{"compound": "tetragonal Ge3C(100) surface", "space_group": "P-4m2, no. 115", "system": "d_slab = 9.1 Å", "method": "DFT (PBEsol)", "surface energy per unit area [J m⁻²]": 0.94}
{"compound": "trigonal Be3Zn3Se3Te2S", "space_group": "P31m, no. 157", "method": "MACE-MPA-0 (machine-learned potential)", "bulk modulus K [GPa]": 61}
{"compound": "trigonal In3GaSe3S", "space_group": "P3m1, no. 156", "system": "Pb_In center (site 1 of 3), ε_biaxial = +3%, strain plane (0001) in the ordered-cell basis, doping level 1/12", "method": "PBE+D3(BJ)", "lattice constant a [Å]": 4.036, "c-axis lattice parameter [Å]": 16.23, "⟨d⟩ from the doped site to its 4 NNs [Å]": 2.859, "lattice volume change on a per-atom basis [%]": 0.856}
{"compound": "tetragonal NaC(110) surface", "space_group": "I4_1/acd, no. 142", "system": "d_slab = 11.8 Å", "method": "PBE0@PBE", "electron affinity [eV]": 1.08}
{"compound": "monoclinic NaLiTaNbO6", "space_group": "C2, no. 5", "system": "V_O (q = 0) center (site 1 of 3), supercell size: 30 atoms, reference: pure elements", "method": "SevenNet-l3i5 (machine-learned potential)", "E_f [eV]": 5.73}
{"compound": "monoclinic ordered GeS0.5Se0.5", "space_group": "P2_1/m, no. 11", "method": "rev-vdW-DF2", "V/N [Å³/atom]": 22.2}
{"compound": "orthorhombic LiC", "space_group": "Immm, no. 71", "system": "Ga_C center, site fraction 1/16", "method": "DFT (r2SCAN)", "remark": "doubtful: it includes the strain energy of another functional's geometry", "ΔE_sub [eV]": 3.97}
{"compound": "rhombohedral ordered Ge1.5Si1.5N4", "space_group": "R3, no. 146", "method": "HSE06+D3(BJ)", "calculated largest energy gap near the Fermi level [eV]": 4.409, "calculated HOMO-LUMO gap [eV]": 4.409}
{"compound": "Rh", "space_group": "Fm-3m", "system": "(311) surface, 4.6 Å film", "method": "DFT (PBE)", "average DOS within approximately ±0.2 eV of the Fermi level [states/eV per atom]": 1.978}
{"compound": "InGa2As3", "space_group": "P1", "system": "neutral Ga interstitial, 24-atom cell", "method": "rev-vdW-DF2", "calculated HOMO-LUMO gap [eV]": 0.000}
{"compound": "cubic ZrN", "method": "r2SCAN+rVV10", "average DOS within approximately ±0.4 eV of the Fermi level [states/eV per atom]": 0.313}
{"compound": "gamma-SnF2", "space_group": "P4_12_12, no. 92", "method": "HSE06@PBE", "calculated bandgap energy [eV]": 4.06}
{"compound": "tetragonal MnAuIn4", "space_group": "I422, no. 97", "method": "DFT (PBE)", "remark": "doubtful", "c-axis lattice parameter [Å]": 5.555}
{"compound": "monoclinic CoNiAl2(001) surface", "space_group": "P2_1, no. 4", "system": "d_slab = 4.6 Å", "method": "DFT (r2SCAN)", "⟨d_NN⟩ [Å]": 2.340, "geometric slab thickness excluding atomic radii [Å]": 3.022, "minimum interatomic distance [Å]": 2.331}
{"compound": "hexagonal diamond (C)", "system": "(10-10) slab, 4.4 Å thick hydrogen-passivated film", "method": "DFT (r2SCAN)", "electron affinity [eV]": 0.63}
{"compound": "CuZnO2", "space_group": "P3m1", "system": "(11-20) surface, 9.6 Å film", "method": "DFT (PBEsol)", "surface energy per unit area [J m⁻²]": 0.91}
{"compound": "wurtzite GaN", "space_group": "P63mc", "system": "neutral Cu interstitial, 36-atom cell, Ga-rich", "method": "DFT (r2SCAN)", "remark": "doubtful: it includes the strain energy of another functional's geometry", "E_f [eV]": 5.83}
{"compound": "orthorhombic TiNiSi", "measured": "volume = 13.19 Å³/atom (diffraction)", "method": "SevenNet-0 (machine-learned potential)", "V/N [Å³/atom]": 13.2}
{"compound": "WMo2S2Se4", "system": "neutral W-on-Se antisite (next to 1 Mo and 2 W) in a sheet, 27-atom cell, from the pure elements", "method": "DFT (LDA)", "remark": "doubtful: it includes the strain energy of another functional's geometry", "E_f [eV]": 6.57}
{"compound": "monoclinic TiSnS4", "space_group": "P2/m, no. 10", "system": "2D slab, 1L", "method": "PBE+D3(BJ)", "cleaving energy [J m⁻²]": 0.40}
{"compound": "orthorhombic TiCrO4(010) surface", "space_group": "Cmmm, no. 65", "system": "d_slab = 13.0 Å", "method": "revPBE+U", "calculated bandgap energy [eV]": 0.00}
{"compound": "WSSe", "space_group": "P-3m1", "system": "neutral S vacancy, 24-atom cell, from the pure elements", "method": "PET-OMAD-S (machine-learned potential)", "remark": "doubtful: it includes the strain energy of another functional's geometry", "E_f [eV]": 3.47}
{"compound": "trigonal ordered Cd0.5Zn0.5Te", "space_group": "P3m1, no. 156", "method": "PET-OMAD-S (machine-learned potential)", "V/N [Å³/atom]": 31.1}
{"compound": "tetragonal LaVO4(110) surface", "space_group": "I4_1/amd, no. 141", "system": "d_slab = 5.3 Å", "method": "hybrid DFT (HSE06)", "electron affinity [eV]": 3.33}